Simulation summary

compound, space group, case, theory, remark, result, experiment
K4Li4Te3Se, No. 6, -, PET-OMAD-S (machine-learned potential), -, ΔE_f -1.1 eV per atom, -
MgYCu2, Fm-3m, -, TM, -, volume per atom 18 Å3/atom, -
SbSe2S3F, No. 1, -, HSE06+D3(BJ), doubtful, m_e* 0.76 m0, -
Mg6CdZnSe8, No. 123, lattice fixed to that of Mg6CdZnS8, DFT-PBEsol, doubtful, "near-Fermi-level density of states (DOS, window half-width ≈ 0.4 eV) 0.083 states/eV per atom", -
Ag2ScBO4, No. 82, -, DFT-HSE06, doubtful, hole eff. mass (directional harmonic avg.) 1.790 m0, -
Nb2ReZn, No. 123, -, DFT-PBEsol, -, volume per atom 16 Å3/atom, -
WRh, No. 129, -, DFT-PBEsol, -, softest optical mode frequency at q = 0 (negative if unstable) 89.48 cm⁻¹, -
Sc6TaO12, No. 148, -, DFT-HSE06, -, ΔE_f -3.4 eV per atom, -
Cd2Hg4STe5, P3m1, +1% uniaxial strain along [1-100], DFT-r2SCAN, -, cell parameter a 4.602 Å; c 22.32 Å; mass density 6.940 g cm⁻³; mean nearest-neighbour distance 2.768 Å; shortest S–X distance (X in the first shell) 2.538 Å; maximum first-shell bond length around sulfur 2.743 Å, -
Zn4SSeTe2, No. 160, -, HISS, -, calculated band gap E_g 1.7 eV, -
ZrSSe, No. 11, -, GW (G₀W₀@r2SCAN), -, calculated band gap E_g 1.5 eV, "ZrSSe (alloy, P-3m1): band gap = 1.32 eV (optical absorption)"
Ga5Al3Sb8, P3m1, -, PET-OMat-S (machine-learned potential), -, "softest optical mode frequency at q = 0 (negative if unstable) 22.75 cm⁻¹; average κ_L at 300 K 17.52 W/(m·K); 300 K lattice thermal conductivity (LTC) transverse to the c axis 19.41 W/(m·K); κ_L,c(300 K) 13.73 W/(m·K); isotropic average of the lattice thermal conductivity tensor at 300 K in the absence of isotopic disorder 17.76 W/(m·K)", -
MgBeSn2As4, No. 82, -, DFT-PBEsol, -, bulk modulus K 59 GPa, -
Ag2MnPbSe4, No. 121, -, DFT-HSE06, -, magnetic moment 0.6 Bohr magnetons per atom, -
W2Nb, No. 63, -, MACE-MPA-0 (machine-learned potential), -, volume per atom 17 Å3/atom, -
HfCdZn, No. 129, -, DFT-r2SCAN, -, phonon-limited basal-plane resistivity at 300 K 29.52 μΩ·cm; 300 K lattice-scattering resistivity along c 48.21 μΩ·cm; electron-phonon coupling parameter 0.649; conduction-electron mean free path at 300 K 6.287 nm, -
PbSe, No. 186, -, TPSS, doubtful: it includes the strain energy of another functional's geometry, ΔE_f -0.3 eV per atom, "PbSe (clausthalite, Fm-3m): formation enthalpy = -100 kJ/mol (298.15 K)"
ScAl2N3, I-4m2, -, SevenNet-0 (machine-learned potential), without LO-TO splitting, highest phonon wavenumber at q = 0 (without LO–TO splitting) 720 cm⁻¹, -
HfTe, No. 187, P = 8 GPa, HSE12s, -, calculated band gap E_g 0.0 eV, -
CsMgAgTe2, No. 67, -, r2SCAN+D3(BJ), -, softest optical mode frequency at q = 0 (negative if unstable) -25.99 cm⁻¹; mean high-frequency relative permittivity 5.047; directionally averaged long-wavelength refractive index 2.247, -
Ge3Si6C, No. 8, -, DFT-r2SCAN, -, calculated band gap E_g 0.2 eV, -
AgNi2AlO4, No. 121, +2.4% (110) biaxial strain, DFT-HSE06, -, calculated band gap E_g 2.1 eV, -
Sc3GaAlN5, No. 160, -, DFT-r2SCAN, -, volume per atom 13 Å3/atom, -
CuHg2InSe4, No. 8, -, MACE-MPA-0 (machine-learned potential), -, bulk modulus K 40 GPa, -
AlBAs2, No. 115, +1.6% axial strain along [001] at fixed cross-section, DFT (LDA), -, elastic strain energy 2.553 meV/atom; uniaxial stress (tension positive) 3.115 GPa, -
NaLiCa2AsP, No. 6, -, DFT-PBEsol, -, volume per atom 25 Å3/atom, -
Ca2Rh3Cu, No. 166, -, DFT-r2SCAN, -, softest optical mode frequency at q = 0 (negative if unstable) 99.71 cm⁻¹, -
Ba2MgF6, I4/mmm, +0.75% biaxial strain in the (001) plane, PET-MAD-S 1.6+D3(BJ) (machine-learned potential), -, "elastic strain energy 0.695 meV/atom; average in-plane normal stress (+ tensile, − compressive) 0.992 GPa", -
AlCd, No. 187, "SL with (m, n) = (1, 1)", DFT-PBEsol, -, mass density 6.004 g cm⁻³; mean nearest-neighbour distance 2.939 Å; cell parameter a 2.939 Å; c 5.155 Å; mean nearest-neighbour (NN) distance of cadmium for a coordination number of 12 3.012 Å; mean nearest-neighbour (NN) distance of aluminum for a coordination number of 12 3.012 Å, -
SrRuTeO6, P312, -2.4% uniaxial strain along [0001], DFT-HSE06, -, average strain perpendicular to the loading direction 0.373 %, -
B2Al4N5P, No. 156, -, PET-OMat-S (machine-learned potential), without LO-TO splitting, highest phonon wavenumber at q = 0 (without LO–TO splitting) 1096 cm⁻¹, -
Pt5Ni, No. 123, -, PET-OMat-S (machine-learned potential), -, softest optical mode frequency at q = 0 (negative if unstable) 52.68 cm⁻¹, -